DFT results

When trigonal HfSnSi2O8 in P3 (at 4 GPa) is calculated with optB88-vdW, the calculated band gap is 3.56 eV.

When MgGeO3 (Pbca) at ambient pressure is measured, the optical gap is 5.68 eV (polycrystal, 295 K, diffuse reflectance). We ran PBE0@PBE on tetragonal magnesium metagermanate in P4mm (at 1.5 GPa) and found that its calculated band gap is 3.88 eV.

We ran HSE06+D3(BJ) on BeSO4 in I-4 (-1% uniaxial strain along [110]) and found that its calculated band gap is 9.06 eV.

When unstrained BaZr0.5Sn0.5O3 (alloy, Pm-3m) is measured, the band gap is 4.2 eV (UV-vis diffuse reflectance at room temperature). We ran PBEsol on Ba2ZrSnO6 in P4/mmm (on the lattice of Pb2ZrSnO6) and found that its calculated band gap is 3.30 eV.